At the r2SCAN+rVV10 level, a sheet of SiSSe [P3m1] (1 layer) (remark: doubtful) shows a hole effective mass (harmonic mean over directions) of 0.401 m₀.

According to PBE, Ni$_{3}$Pt [C2/m, monoclinic] has a N(E) within ~0.2 eV of E$_{F}$ of 1.571 states/eV per atom, a near-E$_{F}$ spin polarization of -72.77 % and a highest spin magnetic moment among all atomic sites of 0.741 μB.

At the HSE06@PBE level, a sheet of Ga2SeS [C2/m] (1 layer) shows an EA of 3.4 eV.

According to PBEsol, the (100) surface of NiCo$_{2}$Fe [I-4m2, tetragonal] (5.2 Å thick film) has an avg. NN distance r$_{NN}$ of 2.420 Å, a vertical distance between the film's topmost and bottommost nuclei of 3.432 Å and a separation of the closest pair of atoms of 2.392 Å.

According to PET-OMAD-S (machine-learned potential), LiGe [I4$_{1}$/a, tetragonal] has a volume of 17 Å³/atom. In experiments on it, the volume is 17.23 Å³/atom (293 K, diffraction).

At the LDA level, As$_\text{O}$ in LaOH [P4/nmm, tetragonal] (substituted fraction x = 1/8) (remark: doubtful) shows a calculated widest band gap in the vicinity of the Fermi level of 0.786 eV.

At the r2SCAN level, the (001) surface of karrooite (magnesium dititanate) [Cmcm, orthorhombic] (10.0 Å thick film) shows a calculated band gap of 2.7 eV. In the lab, bulk MgTi2O5 (Cmcm) shows a band gap of 3.6 eV (298 K).

According to r2SCAN, a (001) film of yttrium(III) nitride (thickness: approx. 7 Å) has a VBM depth below vacuum of 3.3 eV.

At the LDA level, a sheet of CuI [P4/nmm] (3 layers) shows an effective mass of electrons of 0.24 m₀.

According to vdW-DF-cx, NaI [Fm-3m] has a volume of 34 Å³/atom. Experiment gives it a volume of 33.90 Å³/atom (diffraction).

According to HSE06@PBE, ZrSSe [P3m1, trigonal] has a calculated min. direct gap of 2.328 eV.

At the LDA level, the (110) surface of VFeSb [F-43m] (6.1 Å film) shows a net magnetic moment μ of 0.0 Bohr magnetons per atom.

According to MACE-MPA-0+D3(BJ) (machine-learned potential), ordered Hf$_{0.25}$Zr$_{0.75}$O$_{2}$ [P1, triclinic] has a formation energy per atom of -3.6 eV/atom.

According to PBEsol, H$_\text{i}$ (q = 0) in TiZr$_{2}$HfO$_{8}$ [Cmm2, orthorhombic] (24-atom simulation cell) has a maximum host-atom displacement of 0.322 Å.

At the PET-MAD-S 1.6 (machine-learned potential) level, InSc$_{2}$YN$_{4}$ [I4/mmm, tetragonal] (remark: without LO-TO splitting) shows a highest optical phonon frequency at Γ of 530 cm-1.

At the r2SCAN level, the (110) surface of zincblende iron mononitride (16.2 Å thick film) (remark: doubtful) shows a calculated band gap of 0.0 eV.

At the PBEsol level, V$_\text{Sn}$ (q = 0) in ordered Sn$_{0.25}$Si$_{0.75}$ [P3m1, trigonal] (36-atom simulation cell) shows a calculated occupied-unoccupied gap of 0.000 eV.

According to PET-OMat-S (machine-learned potential), V$_\text{C}$ (q = 0) in Si$_{2}$GeC [P-4m2, tetragonal] (32 atoms per supercell, pure elements as reference) has a ΔE$_{f}$ of 0.5 eV.

According to LDA, N$_\text{i}$ (q = 0) in ordered CoGe$_{0.25}$Si$_{0.75}$ [R3, rhombohedral] (32 atoms per supercell, pure elements as reference) (remark: doubtful: it includes the strain energy of another functional's geometry) has a ΔE$_{f}$ of 1.5 eV.

At the PBE level, the (10-10) surface of ordered Sn$_{0.5}$Si$_{0.5}$C [P6$_{3}$mc, hexagonal] (14.5 Å thick film) shows an E$_{surf}$ of 1.6 J m⁻².

At the PBEsol level, VLiCs$_{2}$S$_{4}$ [Fddd, orthorhombic] shows a volume of 30 Å³/atom. As measured, it has a volume of 29.98 Å³/atom (diffraction).

At the LAK level, the (11-20) surface of ordered AlAs$_{0.5}$P$_{0.5}$ [P3m1, trigonal] (9.9 Å thick film) shows an EA of 3.6 eV.

According to PBE, the (10-10) surface of GaSc$_{2}$N$_{3}$ [P-3m1, trigonal] (8.2 Å thick film) has a calculated min. direct gap of 0.938 eV.

At the LDA level, Au$_{2}$Ni$_{3}$Fe$_{3}$ [P2/m, monoclinic] shows an avg. distance from Ni to its 12 NNs of 2.586 Å and an avg. distance from Au to its 12 NNs of 2.584 Å.

According to PBE+rVV10L, the (001) surface of BC8 elemental silicon (6.7 Å thick hydrogen-passivated film) has a VBM depth below vacuum of 4.4 eV.

According to PET-OMAD-S (machine-learned potential), dicesium tin hexaiodide double perovskite has a volume of 43 Å³/atom. Experiment gives it a volume of 43.67 Å³/atom (293 K, diffraction).

According to PBE, cobalt diarsenide [P2$_{1}$/c, monoclinic] (remark: doubtful: it includes the strain energy of another functional's geometry) has a formation energy per atom of -0.3 eV/atom. When CoAs2 (P21/c) is measured, the formation enthalpy is -92.1 kJ/mol.

At the RPBE level, the (0001) surface of β-Sn3N4 [P63/m] (5.2 Å film) (remark: doubtful: it includes the strain energy of another functional's geometry) shows an E$_{surf}$ of 1.3 J m⁻².

According to B3LYP, barium boride [R-3m, rhombohedral] (at a (111) biaxial strain of +3%) has a calculated widest band gap in the vicinity of the Fermi level of 0.943 eV and a calculated occupied-unoccupied gap of 0.943 eV.

At the PBE+D3(BJ) level, the (11-20) surface of 2H-gallium monoarsenide (10.2 Å thick film) shows a VBM depth below vacuum of 5.1 eV. In the lab, GaAs (F-43m) shows an ionisation energy of 5.56 eV.

At the PBE level, the (11-20) surface of BiCu [P6$_{3}$/mmc, hexagonal] (8.7 Å thick film) shows a workfunction of 4.2 eV.

At the PBE level, the (11-20) surface of ordered Cd$_{0.2}$Zn$_{0.8}$S [R3m, rhombohedral] (7.7 Å thick film) shows a calculated band gap of 2.7 eV. Experimentally, Cd0.2Zn0.8S (alloy, F-43m) has a band gap of 3.25 eV (film, 190 nm, optical absorption).